First-principles data

DFT-PBEsol predicts that La3CeCu2O8 in Amm2 (P = 4 GPa) has a largest spin moment on one atom of 0.029 μB.

rVV10 predicts that C36H22Br3N10 in P-1 has a largest spin moment on one atom of 0.005 μB.

r²SCAN+rVV10 predicts that KCuMnCl6 in P312 has a largest spin moment on one atom of 3.885 μB.

TM gives Rb3ErV2O8 in P-3m1 (-1.2% equibiaxial strain in (11-20)) (remark: not the ground state) a largest spin moment on one atom of 2.938 μB.

r²SCAN+rVV10 predicts that Li14Mn2O9 in P-3 (+3% (0001) biaxial strain, out-of-plane dimension fixed) has a largest spin moment on one atom of 4.011 μB, an energy relative to the unstrained cell of 9.307 meV/atom and a mean in-plane stress, positive in tension of 5.029 GPa.

HSE03 gives C14H20CuF12N2O2 in P2/c (P = 1.5 GPa) a largest spin moment on one atom of 0.660 μB.

HISS predicts that CuCoC4N4Se4 in I-4 has a largest spin moment on one atom of 2.522 μB.

DFT (r2SCAN) gives Ba3NiO4 in R-3c (+0.5% equibiaxial strain in (0001)) a largest spin moment on one atom of 1.308 μB.

DFT-PBEsol predicts that RaMnTeO6 in P312 (at 6 GPa) has a largest spin moment on one atom of 2.650 μB.

DFT (r2SCAN) gives NpBr4 in I41/amd (+0.75% biaxial strain in the (100) plane) a largest spin moment on one atom of 3.091 μB, an energy relative to the unstrained cell of 0.746 meV/atom and a mean in-plane stress, positive in tension of 0.493 GPa.

SCAN+rVV10 gives C10H24Cu2N4O8 in P-1 (P = 1 GPa) (remark: not the ground state) a largest spin moment on one atom of 0.635 μB.

HSE06+D3(BJ) predicts that VSn2S4Se2 in Cm (antiferromagnetic order between adjacent (001) planes) has a largest spin moment on one atom of 1.178 μB.

DFT (r2SCAN) predicts that KRuO3 in P2_1/c (+1% (001) biaxial strain, out-of-plane dimension fixed) (remark: doubtful: two programs disagree under PBEsol) has a largest spin moment on one atom of 0.491 μB and an energy relative to the unstrained cell of 0.733 meV/atom.

DFT (r2SCAN) predicts that RbPuCO5 in P6_3/mmc has a largest spin moment on one atom of 2.427 μB.

DFT (r2SCAN) gives MnZnF4 in Pnc2 (remark: not the ground state) a largest spin moment on one atom of 4.398 μB.

SOGGA11 predicts that C14H22CuN4 in P-1 (P = 0.5 GPa) has a largest spin moment on one atom of 0.564 μB.

r²SCAN+D3(BJ)+SOC gives beta-O a largest spin moment on one atom of 0.833 μB and a largest orbital moment on one atom, in size of 0.000 μB.

DFT (LDA) predicts that Cs2InCrCl6 in Fm-3m (cell parameters taken from Cs2InCrBr6) has a largest spin moment on one atom of 2.699 μB.

N12-SX predicts that CrMo2O8 in P-3m1 has a largest spin moment on one atom of 1.965 μB.

PBEsol+U gives tetragonal KMnF3 in I4/mcm (remark: not the ground state) a largest spin moment on one atom of 4.668 μB. Experimentally, KMnF3 (Pnma) has an ordered moment of 4.8 μB (for Mn, give or take 0.2, at 10 K, by neutron diffraction, on a powder).

SOGGA gives a sheet of NpSO5 a largest spin moment on one atom of 1.102 μB.

vdW-DF-cx gives Na2MnTeO6 in R3 (spin-polarized, FM) a largest spin moment on one atom of 2.692 μB.

optB88-vdW predicts that HfMnO4 in P21/c has a largest spin moment on one atom of 2.613 μB.

DFT-PBEsol predicts that CuMoF6 in P-3 has a largest spin moment on one atom of 2.272 μB and an energy relative to the R-3 order of 210.1 meV/atom.

DFT (r2SCAN) gives RbCaVI2Cl4 in C2 (antiferromagnetic order between adjacent (110) planes) a largest spin moment on one atom of 1.885 μB.

hybrid DFT (HSE06) predicts that Ba2YFe3O8 in P4/mmm (-2.25% equibiaxial strain in (100)) has a largest spin moment on one atom of 4.238 μB. Experimentally, unstrained Ba2YFe3O8 (P4/mmm) has an ordered moment of 3.49 μB (for Fe, 295 K, neutron powder diffraction).

LC-ωPBE gives H4Pb2CuO4Cl2 in P4mm a largest spin moment on one atom of 0.740 μB and a median energy of the optical transitions of 15.81 eV.

hybrid DFT (HSE06) predicts that AgFe2SbTe4 in Ama2 (remark: not the ground state) has a largest spin moment on one atom of 3.620 μB.

MGGAC predicts that Na2AlNiO4 in P2/m (at 2 GPa) (remark: not the ground state) has a largest spin moment on one atom of 0.938 μB.

B1WC predicts that CrI2 in Cmc2_1 has a largest spin moment on one atom of 3.761 μB. As measured, it has an ordered moment of 2.95 μB (for Cr, 8 K, time-of-flight neutron powder diffraction).

SOGGA gives defect chalcopyrite MnGa2Se4 (up-up-down-down antiferromagnetic order) a largest spin moment on one atom of 4.159 μB and an energy relative to the parallel start of -7.071 meV per Mn atom. As measured, MnGa2Se4 (I-4) has an ordered moment of 4.8 μB (for Mn, neutron powder diffraction at 4.2 and 3 K).

B3LYP predicts that C6H23N3NiO7Se in P-1 has a largest spin moment on one atom of 1.672 μB.